First-principles data

Calculations on orthorhombic HfNbSi4 (space group Amm2, no. 38) with PET-MAD-S 1.6 (machine-learned potential) yield a shear modulus (VRH average) of 87.86 GPa and a VRH Young's modulus of 218.5 GPa.
Calculations on tetragonal MnFe2Ni9 (space group P4/mmm, no. 123) (-0.8% (001) biaxial strain) with DFT-PBEsol yield a density of electronic states g(E) within roughly 0.4 eV on either side of the Fermi level of 0.806 states/eV per atom, a spin polarisation of the electronic states near the Fermi level of -34.61 %, a maximum atom-resolved spin moment of 3.096 Bohr magnetons, an E(ε) − E(0) of 1.404 meV/atom and a direction-averaged in-plane stress σip (positive for tension) of -2.342 GPa.
With DFT (LDA), we obtain for tetragonal ordered Al2BiAs0.5Sb0.5 (space group P-42m, no. 111) a formation energy of -0.1 eV atom⁻¹.
With DFT-PBEsol, we obtain for trigonal ordered Cd0.75Mg0.25Se0.75Te0.25 (space group P3m1, no. 156) (uniaxial [11-20] strain of +1.5%) an a-axis length of 4.356 Å, a unit-cell parameter c of 14.19 Å, a mass density of 5.115 g/cm^3, an average nearest-neighbor distance of 2.638 Å, a d_min(Te–first shell) of 2.735 Å and a first-shell Te bond distance (max.) of 2.806 Å.
Calculations on cubic As2Pb2O7 (space group Fd-3m, no. 227) with DFT-r2SCAN yield a formation energy of -1.1 eV atom⁻¹.
With DFT (LDA), we obtain for orthorhombic boron nitride (space group Fmm2, no. 42) (remark: without LO-TO splitting) a top zone-centre optical mode of 1419 1/cm. Experimentally, BN (hexagonal, AA' stacking, P63/mmc) has a highest zone-centre phonon of 1367 cm⁻¹ (infrared spectroscopy).
With DFT (LDA), we obtain for GdFeO3-type bismuth nickelate ((001) biaxial strain, ε∥ = +3%, ε⊥ = 0) (remark: doubtful) an E(ε) − E(0) of 23.08 meV/atom.
With r²SCAN+D3(BJ), we obtain for wurtzite CdS (space group P63mc) a formation energy of -0.8 eV atom⁻¹. When it is measured, the formation enthalpy is -161.9 kJ/mol (single crystal, 298 K).